Within r2SCAN+D4, Bi3SI7 (P3m1) is found to have a volume of 40.9 Å³/atom.
RuIrSb2 (P21/m) was studied in r2SCAN+rVV10, where its volume equals 18.5 Å³/atom.
Within DFT-r2SCAN, Pd2Tl2Pb (P-3m1) is found to have a volume of 22.6 Å³/atom.
Within r2SCAN+D4, NbOCl3 (Imm2) is found to have a volume of 24.7 Å³/atom. As measured, NbOCl3 (P-421m) has a volume of 23.43 Å³/atom (diffraction).
Li4MoB4 (P-3m1) was studied in DFT-r2SCAN, where its volume equals 12.6 Å³/atom.
Cs2PbVBr6 (Fm-3m) was studied in r2SCAN+U+rVV10, where its volume equals 34.8 Å³/atom.
Within r2SCAN+rVV10, silver iodide (Cmcm) is found to have a volume of 28.5 Å³/atom. Experimentally, AgI (P6mm) has a volume of 34.45 Å³/atom (diffraction).
TaSeS (Cm) was studied in DFT-r2SCAN, where its volume equals 22.0 Å³/atom.
Within DFT-r2SCAN, KSn2H (P3m1) is found to have a volume of 28.7 Å³/atom.
Within DFT-r2SCAN, K2Zn(CN)4 (Fd-3m) is found to have a volume of 22.2 Å³/atom. When it is measured, the volume is 22.41 Å³/atom (diffraction).
Sr3Rh4Sn4 (I-43m) was studied in DFT-r2SCAN, where its volume equals 24.2 Å³/atom.
Hg4(BF4)F (Cm) was studied in optB86b-vdW, where its volume equals 20.2 Å³/atom.
K3Ba2Bi3 (I4cm) was studied in r2SCAN+rVV10, where its volume equals 43.2 Å³/atom.
W2AlB4 (Immm) was studied in DFT-PBE, where its volume equals 9.6 Å³/atom.
KIBrCl (C2/m) was studied in r2SCAN+rVV10, where its volume equals 35.3 Å³/atom.
Within r2SCAN+rVV10, Ag2InS2Cl (Cmc21) is found to have a volume of 24.1 Å³/atom.
Within r2SCAN+rVV10, KB2F7 (C2) is found to have a volume of 14.5 Å³/atom.
NaTlMg2F6 (R3) was studied in DFT-r2SCAN, where its volume equals 12.7 Å³/atom.
Ge2OCl2 (C2/m) was studied in r2SCAN+rVV10, where its volume equals 23.8 Å³/atom.
Within DFT-HSE06, In2O2(CO3) (Cmcm) is found to have a volume of 11.1 Å³/atom.
Ba3InSb3 (C2/m) was studied in BEEF-vdW, where its volume equals 42.0 Å³/atom.
GaOF (Pnma) was studied in r2SCAN+D4, where its volume equals 11.2 Å³/atom.
Within DFT-r2SCAN, Na2YbHgAs2 (Pmc21) is found to have a volume of 23.2 Å³/atom.
Within PBE+D3, NbSCl (R3m) is found to have a volume of 18.8 Å³/atom.
Within r2SCAN+rVV10, Cs2PdClF3 (Amm2) is found to have a volume of 25.0 Å³/atom.
Within DFT-r2SCAN, Na2Ti5O11 (C2/m) is found to have a volume of 11.9 Å³/atom.
Within DFT-r2SCAN, CaCuSn (P63/mmc) is found to have a volume of 22.6 Å³/atom.
Within r2SCAN+D4, C2Se2Cl4 (C2/m) is found to have a volume of 27.5 Å³/atom.
Within r2SCAN+rVV10, CsZr2Se4 (P21/m) is found to have a volume of 31.2 Å³/atom.
YScAs2 (P4/mmm) was studied in DFT-r2SCAN, where its volume equals 22.8 Å³/atom.
Within DFT-r2SCAN, CaIn6P6 (R-3m) (spin polarisation off) is found to have a volume of 25.5 Å³/atom.
rubidium tungstate (Fddd) was studied in DFT-r2SCAN, where its volume equals 21.9 Å³/atom. In experiments on Rb2WO4 (C2/m), the volume is 20.38 Å³/atom (diffraction).